First-principles data

- CsRbCdMg2O4 in Cm: PBEsol static dielectric constant ε_0 14.1
- Sr2Sc2O5 in C2/m: r²SCAN calculated density 4.549 g/cm³, mean distance to the closest neighbouring atom 2.169 Å, lattice constant a 11.52 Å, unit-cell parameter b 4.056 Å, c-axis lattice parameter 6.541 Å, lattice angle β of the conventional cell 124.5 degrees
- BaMg2AgAl in I4mm: r2SCAN+SOC V/N 27.1 Å³/atom
- YPd in Cmcm: vdW-DF softest optical mode frequency at q = 0 (negative if unstable) 85.72 cm⁻¹
- ZrAu4 in I4/m, tetragonal: PET-OMat-S (machine-learned potential) (remark: without LO-TO splitting) highest-frequency Γ mode without LO–TO splitting 160 cm⁻¹
- Ga3PAs2 in I-4m2, tetragonal, +2.4% biaxial strain in the (001) plane, other dimensions held: GFN1-xTB (tight binding) E_strain 10.81 meV per atom, avg. in-plane stress (+ = tension) 2.902 GPa
- ScInAl2O6 in P-3m1: PBEsol V/N 10.6 Å³/atom
- Zr4CdGa in I422: HSE06 K_0 104 GPa
- La2ZnCu in Amm2: PET-OMat-S (machine-learned potential) (remark: without LO-TO splitting) highest-frequency Γ mode without LO–TO splitting 157 cm⁻¹
- ScO2 in C2/m, -1.5% uniaxial strain along [100]: PET-OMat-S+D3(BJ) (machine-learned potential) softest optical mode frequency at q = 0 (negative if unstable) 188.9 cm⁻¹
- KBaAs in F-43m, cubic: MACE-MPA-0 (machine-learned potential) V/N 39.6 Å³/atom
- SrYGa4 in F-43m, cubic: r²SCAN calculated density 6.058 g/cm³, mean distance to the closest neighbouring atom 2.960 Å, lattice constant a 7.934 Å, mean nearest-neighbour (NN) distance of gallium for a coordination number of 6 2.805 Å
- Ni4In5Sn3 in P-43m, cubic: r²SCAN E_f -0.19 eV per atom
- Rb2MoO2S2 in C2/c: SevenNet-l3i5 (machine-learned potential) V/N 28.0 Å³/atom
- V3WAl2C2 in P3m1: r²SCAN electrical resistivity at 300 K 20.3 μΩ·cm
- BaCa2Br6 in P-31m, trigonal, +2.4% uniaxial strain along [0001], other dimensions held: r²SCAN E_strain 1.544 meV per atom, uniaxial tensile stress (negative in compression) 0.549 GPa
- A15 Mo3Pt: PBEsol E_f -0.12 eV per atom
- MgZnO2 in C2/m: PBEsol calculated electronic band gap 2.14 eV [measured: Mg0.5Zn0.5O (alloy): band gap 4.5 eV (film, metastable solid solution)]
- MgZr2Rh3 in P4/mmm, tetragonal: PBEsol E_f -0.75 eV per atom
- InGaNAs in Pm: SevenNet-l3i5 (machine-learned potential) (remark: without LO-TO splitting) highest-frequency Γ mode without LO–TO splitting 418 cm⁻¹
- Al4P2AsSb in I-42m: r²SCAN effective mass of electrons 0.28 m₀
- ordered TiSi0.5Ge0.5 in Cmmm, orthorhombic: PBEsol E_f -0.58 eV per atom
- Pt2AgB in Cmmm: r²SCAN calculated density 14.35 g/cm³, mean distance to the closest neighbouring atom 2.148 Å, lattice constant a 4.853 Å, unit-cell parameter b 8.121 Å, c-axis lattice parameter 2.987 Å, Ag-site bond distance averaged over the first neighbor shell 2.427 Å
- In2AlBP4 in Amm2, orthorhombic: PET-OMAD-S (machine-learned potential) softest optical mode frequency at q = 0 (negative if unstable) 58.79 cm⁻¹
- NiS in Fm-3m: PBEsol V/N 12.6 Å³/atom [measured: NiS (R3m): volume 14.02 Å³/atom (diffraction)]
- Ca3ZnAl3Sn2 in P-62m, hexagonal: PBEsol elastic stiffness constant C33 88.17 GPa, elastic stiffness constant C44 47.18 GPa, VRH Poisson's ratio 0.226, v_L (polycrystal) 5.021 km/s, transverse sound velocity v_t of the polycrystalline aggregate 2.989 km/s, Θ_D (elastic) 348.2 K
- Na3TeF in Pm-3m, cubic: LDA (remark: without LO-TO splitting) highest-frequency Γ mode without LO–TO splitting 264 cm⁻¹
- CaOCl in C2/m, monoclinic: r2SCAN+D3(BJ) lattice constant a 6.174 Å, unit-cell parameter b 4.378 Å, c-axis lattice parameter 8.555 Å, calculated density 2.633 g/cm³, mean distance to the closest neighbouring atom 2.189 Å, mean nearest-neighbour (NN) distance of chlorine for a coordination number of 3 2.719 Å
- AgCd2Ga in R3m, rhombohedral: SOGGA V/N 18.5 Å³/atom
- Ga5AlAs4Sb2 in P3m1, trigonal: r²SCAN lattice constant a 4.107 Å, c-axis lattice parameter 20.35 Å, calculated density 5.131 g/cm³, mean distance to the closest neighbouring atom 2.490 Å
- NS (nitrogen monosulfide) in P21/c, monoclinic, at 6 GPa: PET-OMat-S+D3(BJ) (machine-learned potential) (remark: doubtful: a label or description may not fit the structure that was computed) softest optical mode frequency at q = 0 (negative if unstable) 139.1 cm⁻¹
- CdN6 in C2, monoclinic, -1.2% uniaxial strain along [100]: r2SCAN+SOC V/N 14.2 Å³/atom